At the DFT-PBEsol level, the (110) surface plane of monoclinic Nb6C5 (film 13.5 angstroms in thickness) shows a workfunction of 3.36 eV.
According to DFT-r2SCAN, the (100) surface of Cu2Sb-type MnAlGe (space group P4/nmm) (3.8 Å film) has a net magnetic moment μ of 1.26 μ_B/atom.
According to DFT (LDA), the (11-20) surface plane of trigonal InAl2P2As (space group P3m1) (film 8.0 angstroms in thickness) (remark: doubtful: it includes the strain energy of another functional's geometry) has a surface energy per unit area of 0.90 J/m².
At the PBE+D3(BJ) level, the point defect As_{Se} (site 3 of 6) in trigonal W3MoS2Se6 (space group P3m1) (dopant: As, 4.17%) shows a lattice constant a of 3.250 Å, a lattice parameter c of 25.09 Å, an average distance from the dopant site to its 3 nearest neighbors of 2.536 Å and a relative variation of the volume per atom of -0.344 %.
According to PET-OMAD-S+D3(BJ) (machine-learned potential), a sheet of rhombohedral B4N3P (space group R-3m) (layer count 5) has a cleaving energy of 0.42 J/m².
At the DFT-PBE level, the point defect P_{Te} in cubic Li3SbTe4 (space group P-43m) (site fraction 1/16) shows an energy of substitution of 1.89 eV.
At the PBEsol+D3 level, the (111) surface plane of vacancy-ordered double perovskite Cs2TeCl6 (film 12.1 angstroms in thickness) shows a valence band maximum below the vacuum level of 6.24 eV.
According to revPBE+D3, the point defect Sn_{Sb} in cubic AlSb (space group F-43m) (site fraction 1/16) (remark: doubtful: it includes the strain energy of another functional's geometry) has an energy of substitution of 1.03 eV.
According to DFT (LDA), the (0001) surface plane of trigonal V2Mn (space group P-3m1) (film 7.8 angstroms in thickness) (remark: doubtful) has a D(E) averaged from about 0.2 eV below to about 0.2 eV above EF of 1.059 states/eV per atom.
According to DFT-PBEsol, monoclinic Na2TaNbO6 (space group C2) (remark: doubtful) has a CBM effective mass of 2.15 m_e.
According to DFT-PBE, the point defect W_{Se} (q = 0) (site 2 of 5) in monoclinic W4Se5Te3 (space group Pm) (24-atom host supercell) (remark: doubtful) has a total spin moment ms of the cell of 0.326 μ_B and a maximum local spin moment of 0.175 μ_B.
According to DFT-PBE, the (100) surface plane of orthorhombic Sr2Ca2SiGe (space group Pmn21) (film 9.8 angstroms in thickness) has a valence band maximum below the vacuum level of 2.01 eV.
According to DFT-PBEsol, the (100) surface plane of tetragonal Al5P2As3 (space group I-4m2) (film 5.9 angstroms in thickness) has an EA of 5.20 eV.
In experiments on SrTiO3 (cubic perovskite, Pm-3m), the ionisation energy is 7.5 eV ((001) face, photoelectron spectroscopy). At the DFT-r2SCAN level, the (100) surface of tetragonal SrTiO3 (space group I4/mcm) (8.3 Å film) shows a valence band maximum below the vacuum level of 6.40 eV.
At the DFT-PBEsol level, the (11-20) surface plane of rhombohedral ZrSiC2 (space group R3m) (film 4.9 angstroms in thickness) shows a calculated energy gap of 0.00 eV.
When SiC (phase not stated) is measured, the ionisation energy is 6.46 eV (p-type; sum of electron affinity and band gap). According to r2SCAN+D3(BJ), the (100) surface plane of monoclinic SiC (space group C2/m) (film 19.9 angstroms in thickness) has a valence band maximum below the vacuum level of 4.18 eV.